DFT results

Ba₂Sr₇(10-11) (space group P-3m1, no. 164), 10.5 Å slab
functional: HISS
computed VBM–CBM gap: 0.00 eV

Pt4ZnAl3 (space group I4/mmm), (100) surface, 10.0 Å film
functional: DFT-PBEsol
computed VBM–CBM gap: 0.00 eV

Ag₂Cu₂In(10-11) (space group R-3m, no. 166), 7.5 Å slab
functional: hybrid DFT (HSE06)
computed VBM–CBM gap: 0.00 eV

Li₄CuNBr₂(100) (space group Immm, no. 71), 9.1 Å slab
functional: HISS+SOC
computed VBM–CBM gap: 1.24 eV

Ti₃FeCoIr (space group I4/mmm, no. 139)
functional: DFT-PBEsol
computed VBM–CBM gap: 0.00 eV

Mg2CdZnTe4 (space group R3m), (11-20) surface, 6.7 Å film
functional: HISS
computed VBM–CBM gap: 2.98 eV

9R Li (space group R-3m), (0001) surface, 22.3 Å film
functional: BLYP
computed VBM–CBM gap: 0.00 eV
lab value: bulk Li (R-3m): band gap = 0 eV (a metal, no gap)

BaAu₄As₂(100) (space group C2/m, no. 12), 8.0 Å slab
functional: HISS
computed VBM–CBM gap: 0.00 eV

BaSr₂Mg₂In₂ (space group R-3m, no. 166)
functional: hybrid DFT (HSE06)
computed VBM–CBM gap: 0.00 eV

LaFeSi₂ (space group Cmcm, no. 63)
functional: SCAN+rVV10
computed VBM–CBM gap: 0.00 eV

W₃Se₅Te (space group Cm, no. 8)
functional: r2SCAN+D3(BJ)
computed VBM–CBM gap: 1.12 eV

MoNiAs(10-10) (space group P-62m, no. 189), 15.5 Å slab
functional: DFT (r2SCAN)
computed VBM–CBM gap: 0.00 eV

TaCo2Ni (space group I-4m2), (100) surface, 9.0 Å film
functional: hybrid DFT (HSE06)
computed VBM–CBM gap: 0.00 eV

ZrCoNiIn (space group F-43m)
functional: HSE12s
computed VBM–CBM gap: 0.00 eV

Zr₂N₂O(101) (space group I4/mmm, no. 139), 11.3 Å slab
functional: hybrid DFT (HSE06)
computed VBM–CBM gap: 3.10 eV

Nb₁₁W (space group Immm, no. 71)
functional: hybrid DFT (HSE06)
computed VBM–CBM gap: 0.00 eV

Ti₅SiO₁₂ (space group P1, no. 1)
functional: DFT (r2SCAN)
computed VBM–CBM gap: 3.95 eV

BaMgAu₂Zn, slab cut parallel to the (100) plane, with a thickness of about 9 Å
functional: DFT-PBEsol
computed VBM–CBM gap: 0.00 eV

MnNiSn4 (space group I422)
functional: PBEsol+DMFT
computed VBM–CBM gap: 0.00 eV

WHg2TlF6 (space group Immm), (010) surface, 7.8 Å film
functional: rev-vdW-DF2
computed VBM–CBM gap: 0.00 eV

Sc2GeTe4 (space group P-1), (001) surface, 12.8 Å film
functional: DFT-PBEsol
remark: doubtful: the gap is so narrow that the bands may be crossed or inverted
computed VBM–CBM gap: 0.02 eV

ScSbSe2Te (space group Cm), sheet, 1 layer
functional: r2SCAN+rVV10
computed VBM–CBM gap: 0.75 eV

TiRhSi(100) (space group Pnma, no. 62), 9.3 Å slab
functional: DFT (r2SCAN)
computed VBM–CBM gap: 0.00 eV

Sn₄GeSSe₉ (space group Cm, no. 8)
functional: HSE06+D3(BJ)
computed VBM–CBM gap: 1.00 eV

Pd₃InSn (space group C2/m, no. 12)
functional: DFT-PBEsol
computed VBM–CBM gap: 0.00 eV

Zr₂TiSiO₈ (space group Pm, no. 6)
functional: mBEEF
computed VBM–CBM gap: 3.04 eV

Co4Ni (space group Immm), (001) surface, 18.3 Å film
functional: LDA (VWN)
computed VBM–CBM gap: 0.00 eV

TiMo₄(10-11) (space group R-3m, no. 166), 11.0 Å slab
functional: DFT-PBEsol
computed VBM–CBM gap: 0.00 eV

HfZr3N (space group Pm-3m)
functional: hybrid DFT (HSE06)
computed VBM–CBM gap: 0.00 eV

BeCN₂(100) (space group I-4m2, no. 119), 11.8 Å slab
functional: HISS
computed VBM–CBM gap: 5.92 eV

TiSnPtS₆ (space group R3, no. 146), two-dimensional crystal, 2-layer slab
functional: HSE06+D3
remark: doubtful: the cells may differ in a second way, such as a distortion that only some of them made, so their differences needn't come from the stated change
computed VBM–CBM gap: 1.75 eV

Sc₆RuCo (space group I4/mmm, no. 139)
functional: hybrid DFT (HSE06)
computed VBM–CBM gap: 0.00 eV